| compound | symmetry | system | method | remark | result | experiment |
|---|---|---|---|---|---|---|
| tetragonal Th5SbTe4 | P4/mmm | - | r2SCAN+rVV10 | - | bulk modulus 90 GPa | - |
| orthorhombic Ba2InSbSe5 | Cmc2_1 | - | DFT-HSE06 | - | theoretical band gap 1.5 eV | band gap 1.92 eV (powder) |
| hexagonal Ge3Sb2O9 | P6_3/m | - | BSE on r2SCAN | - | linear dichroism of the O K edge 1.45 Mb; depth of the O K edge's first peak under the conduction band by the Bethe-Salpeter equation 0.5 eV | - |
| rhombohedral BiAl(BO3)2 | R-3 | - | PBE0 | - | theoretical band gap 6.3 eV | - |
| tetragonal Pa2Os | I4/mcm | - | the RPA on formation and cohesion (on r2SCAN's orbitals) | - | formation energy by the RPA -0.37 eV per atom | - |
| cubic spinel cadmium indate | - | - | r2SCAN's bands fitted to HSE06's (with spin-orbit coupling) | - | band gap of the bands used, in HSE06 with spin-orbit coupling 2.53 eV | - |
| orthorhombic BaAu2SiSe4 | I222 | - | DFT-r2SCAN | - | volume 28 Å³/atom | - |
| spinel magnesium chromite | - | - | r2SCAN+U | - | shear modulus 77 GPa; Young's modulus 202 GPa | - |
| MgSb2Te4 | R-3m | - | DFT-HSE06 | - | theoretical least direct gap 0.95 eV | - |
| CaAu6Bi2 | P3m1 | - | r2SCAN+rVV10 | - | volume 21 Å³/atom | - |
| (21-30) hexagonal CaNb2N3 surface | P6_3/mcm | - | DFT-r2SCAN | - | work function 2.8 eV | - |
| monoclinic YTa3O9 | P2_1/m | temperature: 300 | DFT-r2SCAN | - | lattice thermal conductivity in its best direction at 300 K by the Boltzmann equation in r2SCAN 8.78 W/(m K); mean lattice thermal conductivity with one isotope of each element at 300 K by the Boltzmann equation in r2SCAN 7.26 W/(m K); share of the heat-carrying phonons' scattering that is by four-phonon collisions at 300 K by the Boltzmann equation in r2SCAN 4.0 %; free path beyond which half of the heat is carried at 300 K by the Boltzmann equation in r2SCAN 34.2 nm; lattice thermal conductivity along a at 300 K by the Boltzmann equation in r2SCAN 6.69 W/(m K); lattice thermal conductivity along b at 300 K by the Boltzmann equation in r2SCAN 8.78 W/(m K) | - |
| rhombohedral ScTiN2 | R-3m | species: O2 | DFT-r2SCAN | - | energy given off on taking up O2 7.80 eV per molecule; mass that the first step takes up as O2 2.6 % | - |
| Ba2V2O7 | P-1 | - | DFT-r2SCAN | - | density 4.50 g/cm³; energy above competing phases -19 meV/atom; cohesive energy 6.08 eV/atom | - |
| Ca3Ga2Sn2GeO12 | I41/acd | (100) surface | DFT-r2SCAN | may be polar | surface energy 1.6 J/m2 | - |
| orthorhombic (CH3NH3)2HgBr4 | Cmce | - | the Bethe-Salpeter equation (on r2SCAN's bands) | - | binding energy of the lowest singlet exciton by the Bethe-Salpeter equation 0.767 eV; height of the lowest singlet exciton above the lowest triplet 389.0 meV; best-polarised oscillator strength of the first bright exciton 2.22 per nm³; total oscillator strength of the first bright exciton 0.74 per nm³; separation of the lowest singlet from the first that isn't dark 606 meV; height of the first bright exciton above the lowest singlet 606 meV | - |
| BiCuPdSe3 | P212121 | - | DFT-r2SCAN | - | density 7.37 g/cm³; energy above competing phases -19 meV/atom; cohesive energy 3.35 eV/atom | - |
| La3Ga5SnO14 | P321 | - | r2SCANh | - | volume 13 Å³/atom | volume 13.19 Å³/atom (diffraction) |
| iseite (Mn2Mo3O8) | - | - | DFT-r2SCAN | - | largest atomic moment 4.07 μB; magnetisation 0.00 T; lead of parallel spins over the best other order -20 meV per magnetic atom | ordered moment 4.3 μB (for Mn, 4.2 K, neutron powder diffraction) |
| orthorhombic Sr2Zn2Al | Immm | - | DFT-r2SCAN | - | energy of formation -0.3 eV/atom | - |
| defect chalcopyrite cobalt thiogallate | - | - | r2SCAN+rVV10 | - | volume 20 Å³/atom | - |
| orthorhombic LaTeCl | Pnma | - | HSE06+D3 | - | net moment 0.0 μB/atom | - |
| hexagonal Ca5V3O13 | P6_3/m | - | DFT-r2SCAN | - | largest atomic moment 0.88 μB; magnetisation 0.00 T; lead of parallel spins over the best other order -12 meV per magnetic atom | - |
| Li2BeI4 | Pnma | - | r2SCAN+rVV10 | - | volume 29 Å³/atom | - |